Simulation summary

Crystal & Space group & System & Functional & Result & lab value \\
\hline
monoclinic HfZr$_{3}$N$_{4}$ & C2/m, monoclinic & +0.75% uniaxial strain along [100] & r2SCAN meta-GGA & a-axis lattice constant 10.80 Å; lattice parameter b 3.220 Å; unit-cell edge length c 5.591 Å; density 8.815 g cm⁻³; mean nearest-neighbour distance 2.258 Å; shortest N–neighbor distance in the first coordination shell 2.235 Å & - \\
orthorhombic C$_{7}$H$_{9}$N & Fdd2, orthorhombic & at 1 GPa & HSE06+D3 & a-axis lattice constant 13.31 Å; lattice parameter b 14.20 Å; unit-cell edge length c 6.077 Å; density 1.239 g cm⁻³; mean nearest-neighbour distance 1.130 Å; shortest H–neighbor distance in the first coordination shell 1.081 Å & C7H9N (Fdd2): a = 13.782, b = 14.805, c = 6.317 Å (120 K, diffraction, on the paper's own axes) \\
monoclinic PtV$_{2}$S$_{6}$ & C2/m, monoclinic & at 1.5 GPa & r2SCAN+D3(BJ) & a-axis lattice constant 11.45 Å; lattice parameter b 3.051 Å; unit-cell edge length c 9.515 Å; density 5.365 g cm⁻³; mean nearest-neighbour distance 2.337 Å; shortest V–neighbor distance in the first coordination shell 2.349 Å & - \\
Pt2CoPdNi4Si4 & Amm2 & - & r2SCAN meta-GGA & a-axis lattice constant 3.488 Å; lattice parameter b 6.991 Å; unit-cell edge length c 12.02 Å; density 10.23 g cm⁻³; mean nearest-neighbour distance 2.291 Å; shortest Pt–neighbor distance in the first coordination shell 2.337 Å & - \\
rhombohedral HgZn$_{4}$S$_{2}$Te$_{3}$ & R3m, rhombohedral & -0.5% biaxial strain in the (0001) plane & r2SCAN meta-GGA & a-axis lattice constant 4.158 Å; unit-cell edge length c 51.88 Å; density 5.830 g cm⁻³; mean nearest-neighbour distance 2.484 Å; shortest Hg–neighbor distance in the first coordination shell 2.755 Å; longest Hg bond length in the first coordination shell 2.768 Å & - \\
monoclinic K$_{2}$I$_{3}$Br & C2/m, monoclinic & - & DFT (PBEsol) & a-axis lattice constant 9.491 Å; lattice parameter b 5.180 Å; unit-cell edge length c 12.77 Å; density 3.023 g cm⁻³; mean nearest-neighbour distance 3.108 Å; interaxial angle β in the conventional cell 109.5 degrees & - \\
Ta4IrCu3 & Pmmm & +2.25% uniaxial strain along [010] & r2SCAN meta-GGA & a-axis lattice constant 3.825 Å; lattice parameter b 4.055 Å; unit-cell edge length c 7.787 Å; density 15.22 g cm⁻³; mean nearest-neighbour distance 2.725 Å; shortest Ir–neighbor distance in the first coordination shell 2.743 Å & - \\
hexagonal vanadium(IV) telluride (VTe$_{2}$) & P6$_{3}$mc, hexagonal & at 0.5 GPa & rev-vdW-DF2 & a-axis lattice constant 3.574 Å; unit-cell edge length c 13.43 Å; density 6.846 g cm⁻³; mean nearest-neighbour distance 2.690 Å; shortest Te–neighbor distance in the first coordination shell 2.689 Å; longest Te bond length in the first coordination shell 2.693 Å & - \\
monoclinic HfNbCoGe$_{2}$ & C2/m, monoclinic & - & r2SCAN meta-GGA & a-axis lattice constant 9.473 Å; lattice parameter b 3.929 Å; unit-cell edge length c 9.450 Å; density 10.12 g cm⁻³; mean nearest-neighbour distance 2.438 Å; interaxial angle β in the conventional cell 117.5 degrees & - \\
Mn3Au11 & C2/m & - & DFT (PBEsol) & a-axis lattice constant 9.104 Å; lattice parameter b 3.950 Å; unit-cell edge length c 12.85 Å; density 16.92 g cm⁻³; mean nearest-neighbour distance 2.810 Å; interaxial angle β in the conventional cell 97.81 degrees & - \\
orthorhombic FeC$_{4}$O$_{4}$ & Ibam, orthorhombic & +2% uniaxial strain along [100] & r2SCAN+rVV10 & a-axis lattice constant 6.747 Å; unit-cell edge length c 5.420 Å; density 2.251 g cm⁻³; mean nearest-neighbour distance 1.223 Å; shortest O–neighbor distance in the first coordination shell 1.151 Å; longest O bond length in the first coordination shell 1.152 Å & - \\
tetragonal ZrNiCuSi$_{2}$ & I$\bar{4}$m2, tetragonal & - & r2SCAN meta-GGA & a-axis lattice constant 3.739 Å; unit-cell edge length c 9.914 Å; density 6.461 g cm⁻³; mean nearest-neighbour distance 2.409 Å & - \\
trigonal MgCdZn$_{4}$Se$_{6}$ & P3m1, trigonal & -2.25% uniaxial strain along [1-100] & HSE06 hybrid DFT & a-axis lattice constant 4.045 Å; unit-cell edge length c 20.31 Å; density 4.955 g cm⁻³; mean nearest-neighbour distance 2.482 Å; shortest Mg–neighbor distance in the first coordination shell 2.527 Å; longest Mg bond length in the first coordination shell 2.576 Å & - \\
FeGe2F6 & P-1 & - & r2SCAN+rVV10 & a-axis lattice constant 5.013 Å; lattice parameter b 5.042 Å; unit-cell edge length c 5.738 Å; density 3.921 g cm⁻³; mean nearest-neighbour distance 1.888 Å; shortest Fe–neighbor distance in the first coordination shell 2.031 Å & - \\
rhombohedral TiSnTaS$_{6}$ & R3, rhombohedral & +1.6% biaxial strain in the (0001) plane & r2SCAN+D3(BJ) & a-axis lattice constant 6.288 Å; unit-cell edge length c 17.11 Å; density 4.590 g cm⁻³; mean nearest-neighbour distance 2.427 Å; shortest S–neighbor distance in the first coordination shell 2.403 Å; longest S bond length in the first coordination shell 2.629 Å & - \\
C2H9N4O4P & Cc & at 1 GPa & HSE06+D3 & a-axis lattice constant 6.537 Å; lattice parameter b 6.555 Å; unit-cell edge length c 16.03 Å; density 1.792 g cm⁻³; mean nearest-neighbour distance 1.139 Å; shortest N–neighbor distance in the first coordination shell 1.012 Å & C2H9N4O4P (Cc): a = 6.683, b = 6.753, c = 16.243 Å (single crystal, 80 K, single-crystal X-ray diffraction, on the paper's own axes) \\